Simulation summary

formula & space group & system & functional & remark & result & experiment \\
\hline
MgSO4 & Cmcm & - & DFT-r2SCAN & - & V/N 10.9 Å^3/atom & volume 11.03 Å³/atom (300 K, diffraction) \\
O8Ru3W & Pmmm & - & DFT (LDA) & - & near-Fermi-level density of states (DOS, window half-width ≈ 0.4 eV) 0.743 states/eV per atom & - \\
HgS2Se2Zn3 & P3m1 & - & DFT-PBE & - & lowest zone-center optical phonon frequency (negative if imaginary) 23.36 cm⁻¹ & - \\
K2HgSnCl6 & P4/mmm & - & DFT-PBE & - & V/N 32.4 Å^3/atom & - \\
Te3V2 & R-3 & same cell size and shape as Cr2Te3 & DFT-PBE & - & near-Fermi-level density of states (DOS, window half-width ≈ 0.2 eV) 0.990 states/eV per atom; spin polarization around the Fermi energy 91.20 %; largest local magnetic moment (spin contribution) 2.064 Bohr magnetons & - \\
AsRh4Si & R-3m & - & DFT (LDA) & - & calculated band gap Eg 0.00 eV & - \\
HfMgO5Ti & Amm2 & -3.6% [001] uniaxial strain & DFT-PBEsol & - & calculated smallest direct gap 3.232 eV & - \\
HfSe2 & - & sheet & r²SCAN+SOC & - & ionization potential 6.61 eV & - \\
AlBaCl2GaO3 & P-62c & - & AM05 & doubtful: it includes the strain energy of another functional's geometry & ΔEf -2.26 eV/atom & - \\
GeSi2 & P3m1 & +1% [0001] uniaxial strain & DFT-r2SCAN & - & calculated smallest direct gap 1.583 eV & - \\
BrCuILi & P3m1 & - & PBE+U+SOC & - & lowest zone-center optical phonon frequency (negative if imaginary) 40.29 cm⁻¹ & - \\
PSe3Ti & - & 2D slab, same cell size and shape as TiPS3 & DFT (LDA) & doubtful & magnetic moment per atom 0.09 Bohr magnetons per atom & - \\
Cd2S2SeZn & Imm2 & - & DFT-PBEsol & - & a 4.069 Å; b 12.16 Å; length of lattice vector c 5.795 Å; mass density 5.019 g/cm3; mean nearest-neighbor separation 2.410 Å & - \\
Ag3BrCl2 & P-6m2 & - & MS2 & - & electron effective mass 0.26 m0 & - \\
L10 FePd & - & - & DFT (LDA) & - & magnetic moment per atom 1.60 Bohr magnetons per atom & Fe0.5Pd0.5 (alloy, Fm-3m): saturation moment per atom 1.586 μB \\
Cl9In5 & R-3c & +2.4% (0001) biaxial strain & DFT-PBEsol & doubtful & hole effective mass mh* harmonically averaged over directions 3.579 m0 & - \\